Compound  Symmetry  Case  Theory  Result  measured
trigonal Sr3Y2MoO9  P-3m1  -  evGW0@r2SCAN  calculated min. direct gap 3.986 eV  -
cubic Ba6SnO8  Fm-3m  -  GW (G₀W₀@HSE06)  calculated min. direct gap 3.144 eV  -
Rb3AuGe4  Pmmn  on the lattice of Cs3AuGe4  hybrid DFT (HSE06)  calculated min. direct gap 1.371 eV  -
monoclinic Pb2LaBiO6  C2/m  -  r2SCANh  calculated min. direct gap 2.769 eV  -
orthorhombic BeMg2SeTe2  Imm2  +1.2% biaxial strain in the (010) plane  hybrid DFT (HSE06)  calculated min. direct gap 2.633 eV; median optical transition energy 6.227 eV; E(ε) − E(0) 1.919 meV per atom; average in-plane normal stress (+ tensile, − compressive) 0.975 GPa  -
Pb2ZnO3  P-3m1  -  DFT (r2SCAN)  calculated min. direct gap 0.598 eV  -
monoclinic MgCd2Zn3Te6  Cm  -2.25% biaxial strain in the (010) plane  r2SCANh  calculated min. direct gap 1.925 eV  -
triclinic Pb4H6Cl10Si4  P-1  -  HSE06+D3  calculated min. direct gap 3.193 eV  -
triclinic C10H7Br2NO3S  P-1  -  TASK  calculated min. direct gap 3.301 eV  -
rhombohedral trimethylamine borane  R3m  at 3 GPa  evGW@r2SCAN  calculated min. direct gap 10.93 eV  -
orthorhombic Mg2Cd2ZnTe5  Imm2  -  hybrid DFT (HSE06)  calculated min. direct gap 2.211 eV; median optical transition energy 5.399 eV  -
monoclinic B4SbAsP2  Pm  +1.5% shear strain between [010] and [001]  AM05  calculated min. direct gap 0.563 eV  -
cubic Mg4Se3S  P-43m  -  r2SCANh  calculated min. direct gap 3.959 eV  -
hexagonal RbCdCO3F  P-6m2  -  DFT (LDA)  calculated min. direct gap 1.392 eV  optical gap = 5.05 eV (powder, diffuse reflectance)
GaNbO4  C2/m  -0.75% uniaxial strain along [100]  hybrid DFT (HSE06)  calculated min. direct gap 5.548 eV; E(ε) − E(0) 0.412 meV per atom; uniaxial tensile stress (negative in compression) -1.332 GPa  -
monoclinic In2Ga4TeS3Se2  Cm  +4.5% shear strain between [010] and [001]  HSE06+D3  calculated min. direct gap 1.969 eV; E(ε) − E(0) 1.741 meV per atom; τ 0.464 GPa  -
tetragonal Nb2Co2GaSb  I-42d  -  r2SCAN0  calculated min. direct gap 2.041 eV  -
monoclinic YTaN2O  P2_1/c  -  hybrid DFT (HSE06)  calculated min. direct gap 3.003 eV  YTaN2O (alloy, Pnma): band gap = 2.1 eV (diffuse reflectance)
orthorhombic Ga2Al3N5  Imm2  -  DD-RSH-CAM  calculated min. direct gap 5.184 eV  Ga2Al3N5 (alloy, P63mc): band gap = 5.0 eV (film, 10 K, band-edge photoluminescence peak)
triclinic C20H17ClN2O4  P1  at 3 GPa  r2SCAN+D3(BJ)  calculated min. direct gap 3.200 eV  -
KAt  Fm-3m  -  MS-B86bl  calculated min. direct gap 3.557 eV  -
velikite (Cu2HgSnS4)  -  -2% biaxial strain in the (001) plane  hybrid DFT (HSE06)  calculated min. direct gap 0.831 eV  unstrained Cu2HgSnS4 (I-42m): band gap = 0.9 eV (powder, diffuse reflectance)
monoclinic C6N6O3  P2_1  +2.25% biaxial strain in the (001) plane  PBEsol+D3  calculated min. direct gap 2.891 eV  -
orthorhombic Ca3GeO  Imma  -  LAK  calculated min. direct gap 0.383 eV  optical gap = 0.8 eV (from a Tauc plot for a direct gap, at room temperature, by diffuse reflectance, on a pressed powder)